Calculated properties

(101)-oriented Ti1 W7 surface in No. 123 by r2SCAN meta-GGA -> surface energy 3.74 J/m²
Al2 Cs3 O46 Si14 V8 Y1 in No. 1 by r2SCAN+U+rVV10 (remark: the magnetic order is undecided) -> magnetic moment 0.05 μB per atom
Pb1 Rb2 Sn1 in No. 15 by DD-r2SCANH with spin-orbit coupling -> theoretical band gap 1.42 eV
Ba8 Mn8 O21 in No. 5 by r2SCAN meta-GGA -> largest atomic moment 3.08 μB, magnetisation 0.00 T, lead of parallel spins over the best other order -60 meV per magnetic atom
Bi1 Li1 Po2 in No. 166 by r2SCAN+rVV10 -> magnetic moment 0.00 μB per atom
MgV2O6 in Cmce by r2SCAN+rVV10 -> volume 12.7 Å³ per atom; vs expt.: MgV2O6 (C2/m): volume 11.28 Å³/atom (diffraction)
(0001)-oriented α-rhodium(III) oxide surface by r2SCAN meta-GGA -> surface energy 1.60 J/m²
YGe3N3 in P-3m1 by r2SCAN meta-GGA -> magnetic moment 0.00 μB per atom
Be1 Ge1 N2 in No. 26 by r2SCAN meta-GGA -> formation energy -0.77 eV per atom
ZrMoN in P4/mmm by r2SCAN meta-GGA -> volume 13.4 Å³ per atom
Hg2 Pt3 Se2 in No. 166 by r2SCAN meta-GGA -> bulk modulus 85 GPa
Mg1 N2 Ta1 in No. 63 by r2SCAN meta-GGA -> volume 10.2 Å³ per atom
Al1 N4 Nb2 Sc1 in No. 164 by r2SCAN meta-GGA -> density 6.43 g/cm³, energy above competing phases 65 meV/atom, cohesive energy 6.57 eV/atom
B1 Ni1 O4 Pb1 in No. 62 by r2SCAN+U -> bulk modulus 74 GPa
Ni1 P1 Sb1 in No. 9 by HSE06 hybrid DFT -> theoretical least direct gap 1.24 eV, theoretical band gap with spin-orbit coupling 1.02 eV
Al1 La1 Mg3 N4 in No. 84, ISPIN = 1 by r2SCAN meta-GGA -> density 4.23 g/cm³, cohesive energy 4.73 eV/atom